Simulation summary

PBEsol predicts that FeCoC (#10) (spins parallel) has a total magnetic moment per atom of 0.5 μB/atom. LDA predicts that Ir4N (Pm-3m) has a calculated E$_{gap}$ of 0.0 eV. HSE06 predicts that B20 RuGe (#198) has a calculated E$_{g}$ (direct) of 0.729 eV. When RuGe (P213) is measured, the band gap is 0.15 eV (B20 cubic, ceramic, electrical resistivity). HSE06 gives CdSnP$_{2}$ (#115) a photon energy at which the absorption coefficient reaches 10 μm⁻¹ of 1.860 eV, a spectral reflectance at 589 nm of 30.86 %, a refractive index at a wavelength of 589 nm of 3.341, an imaginary refractive index (589 nm) of 0.696, a refractive index at a wavelength of 193 nm of 1.795 and an imaginary refractive index (193 nm) of 2.601. Experimentally, CdSnP2 (chalcopyrite, I-42d) has a refractive index of 3.1 (at 1600 nm). MACE-MPA-0 (machine-learned potential) gives FePtPdNi (#25) (remark: without LO-TO splitting) a highest phonon wavenumber at q = 0 (without LO–TO splitting) of 236 cm^-1. vdW-DF-cx gives La$_{6}$In$_{2}$N (#225) a DOS near E$_{F}$ (about ±0.2 eV) of 0.906 states/eV per atom. HSE06+D3(BJ) gives C$_{12}$H$_{12}$Br$_{4}$CuN$_{2}$ (#2) (-0.8% biaxial strain in the (100) plane) (remark: doubtful: a missing or small moment may come from starting with too little spin, or none) a DOS near E$_{F}$ (about ±0.4 eV) of 0.074 states/eV per atom. PBEsol predicts that Pd2AgSn6 (C2/m) has a calculated E$_{gap}$ of 0.0 eV. rigid-ion Morse (force field) predicts that CaSc$_{2}$O$_{4}$ (#62) (+1.8% shear strain between [100] and [010]) has an energy relative to the unstrained structure of 0.870 meV per atom and a shearing stress of 1.305 GPa. RS-DDH gives TlNO$_{2}$ (#152) (+2.4% biaxial strain in the (0001) plane) a calculated E$_{g}$ (direct) of 4.060 eV. ωB97X gives BeCdHgSe$_{3}$ (#156) (-1% biaxial strain in the (0001) plane) a calculated E$_{gap}$ of 5.6 eV. HSE06 gives InSbTe$_{2}$ (#12) a calculated E$_{gap}$ of 0.7 eV. PBEsol gives akimotoite (MgSiO$_{3}$) (#148) an atomic volume of 9 Å3/atom. Measurements on it find a volume of 8.75 Å³/atom (diffraction). PET-OMat-S (machine-learned potential) gives Cr$_{3}$FeCo$_{4}$ (#139) (-3% biaxial strain in the (001) plane) an energy relative to the unstrained structure of 15.22 meV per atom and a ⟨σ$_{∥}$⟩ (tension positive) of -8.758 GPa. LDA gives SnTe$_{2}$ (#186) a DOS near E$_{F}$ (about ±0.2 eV) of 0.481 states/eV per atom. r2SCAN predicts that Sr$_{4}$Zn (#139) (-1.2% biaxial strain in the (100) plane) has a DOS near E$_{F}$ (about ±0.2 eV) of 0.945 states/eV per atom, an energy relative to the unstrained structure of 1.733 meV per atom and a ⟨σ$_{∥}$⟩ (tension positive) of -0.539 GPa. HSE06 predicts that MgMnSe$_{2}$ (#115) (+1% biaxial strain in the (001) plane) has a total magnetic moment per atom of 1.2 μB/atom. HISS gives V$_{3}$Ru$_{2}$Fe$_{2}$ (#12) (spins parallel) a largest atomic spin magnetic moment of 3.005 Bohr magnetons. r2SCAN gives AlBAs$_{2}$ (#160) a θ$_{D}$ from elastic constants of 481.5 K. PBEsol+DMFT predicts that Ta$_{3}$Ru (#223) has a largest screened d-shell local moment in the paramagnetic phase of 0.000 Bohr magnetons, an instantaneous d-shell moment (maximum over sites) of 1.548 Bohr magnetons and a QP mass enhancement of 1.029. EAM (force field) gives Co5Pd2 (C2/m) an atomic volume of 12 Å3/atom. HSE06 gives NbW$_{2}$Ge$_{2}$Si$_{4}$ (#42) (remark: doubtful: it includes the strain energy of another functional's geometry) a formation energy per atom of -0.3 eV per atom. GW (G0W0@r²SCAN) gives Bi$_{3}$SbSe$_{2}$Te$_{4}$ (#6) (-1% biaxial strain in the (010) plane) a calculated E$_{g}$ (direct) of 0.474 eV. PBE0 predicts that InGa$_{3}$Al$_{2}$As$_{2}$Sb$_{4}$ (#1) (P1 order with 36% unlike pairs) (remark: doubtful: it includes the strain energy of another functional's geometry) has an energy per atom referenced to the P1-ordered phase with 50% unlike pairs of 6.813 meV per atom.